Computed values

As measured, AsNb (I41md) has a volume of 17.39 Å³/atom (diffraction). DFT-LDA predicts that tetragonal AsNb (space group I4_1md, no. 109) has a volume of 16.9 Å³ per atom. DFT-LDA gives orthorhombic HfO8Ti3 (space group Cmmm, no. 65) (biaxially strained by -1% in the (001) plane) a volume of 10.5 Å³ per atom.